Calculated properties

crystal & symmetry & functional & remark & cell volume per atom [Å^3/atom] & experimental value \\
\hline
Tm2CdS4 & Fd-3m & r2SCAN & - & 24.5 & - \\
monoclinic Na₆Si₃OS₈ & P2₁/c, No. 14 & LDA & - & 20.5 & - \\
chalcopyrite zinc tin phosphide & - & rVV10 & - & 23.5 & - \\
rock-salt lanthanum monosulfide & Fm3̄m, No. 225 & vdW-DF-cx & - & 24.6 & volume 24.24 Å³/atom (diffraction) \\
orthorhombic bismuth tantalate & - & B3LYP & - & 14.4 & volume 13.72 Å³/atom (diffraction) \\
BaNd2CuO5 & P4/mbm & r2SCAN0 & - & 14.4 & volume 14.52 Å³/atom (diffraction) \\
1T-platinum disulfide & P3̄m1, No. 164 & BEEF-vdW & - & 21.7 & volume 18.26 Å³/atom (diffraction) \\
orthorhombic Rh₂Si & Pnma, No. 62 & AM05 & - & 12.9 & - \\
Sc2Al & P63/mmc & PBE+D3 & - & 20.4 & - \\
cubic ZnLi₂Ge & F4̄3m, No. 216 & r2SCAN & - & 14.2 & volume 14.28 Å³/atom (diffraction) \\
USi3 & Pm-3m & vdW-DF2 & - & 18.0 & volume 16.36 Å³/atom (diffraction) \\
orthorhombic AlLa & Cmcm, No. 63 & AM05 & - & 25.5 & - \\
beta-selenium tetrachloride & - & HSE06 & it relaxed far from the starting structure & 36.0 & volume 27.18 Å³/atom (diffraction) \\
monoclinic chromium(II) fluoride (CrF₂) & P2₁/c, No. 14 & vdW-DF3-opt2 & - & 13.1 & volume 12.96 Å³/atom (diffraction) \\
tetragonal Fe₂Ge₃ & P4̄c2, No. 116 & r2SCAN+D3 & - & 13.7 & - \\
tetragonal cerium vanadate & I4₁/amd, No. 141 & B3LYP & - & 15.2 & volume 14.73 Å³/atom (diffraction) \\
TiAl3-type Pt₃V & - & revTPSS & - & 14.4 & volume 14.36 Å³/atom (diffraction) \\
triclinic niobium pentaiodide (NbI₅) & P1̄, No. 2 & HSEsol & - & 38.6 & volume 37.95 Å³/atom (diffraction) \\
beta-Na2S2 & P63/mmc & r2SCAN & - & 22.0 & Na2S2 (R-3m): volume 26.23 Å³/atom (diffraction) \\
alunite (KAl₃S₂O₁₄H₆) & - & r2SCAN+D4 & - & 9.2 & volume 9.32 Å³/atom (diffraction) \\
orthorhombic cesium hydroxide (CsOH) & Cmc2₁, No. 36 & optB88-vdW & - & 18.4 & - \\
Eu3S4 & I-43d & HSE06+D3 & - & 21.3 & volume 22.14 Å³/atom (diffraction) \\
B19 TiPd & Pmma & PBE & - & 15.7 & TiPd (Pm-3m): volume 16.08 Å³/atom (diffraction) \\
Co3S4 & Fd-3m & PET-OMATPES (a learned potential that was trained on r2SCAN), at its own relaxed structure and not DFT's & - & 14.0 & volume 14.91 Å³/atom (diffraction) \\
γ'-molybdenum monocarbide & P6₃/mmc, No. 194 & revPBE+D3 & - & 10.2 & - \\
rock-salt SrTe & Fm-3m & r2SCAN0 & - & 37.5 & - \\
triclinic BaPdI₄O₁₂ & P1, No. 1 & B3LYP & - & 18.7 & volume 16.60 Å³/atom (293 K, diffraction) \\
monoclinic K₄GeP₄S₁₂ & C2/c, No. 15 & HSE06+D3 & - & 24.2 & volume 25.91 Å³/atom (293 K, diffraction) \\
orthorhombic strontium metatantalate (SrTa₂O₆) & Pnma, No. 62 & PBEsol & - & 13.1 & volume 13.12 Å³/atom (diffraction) \\
CuAl2-type iron digermanide & - & vdW-DF2 & - & 16.3 & - \\
3R-cuprous chromite & - & B3LYP & - & 11.3 & volume 10.91 Å³/atom (diffraction) \\
AlB2-type LuB2 & P6/mmm & LAK & - & 11.3 & volume 11.26 Å³/atom (diffraction) \\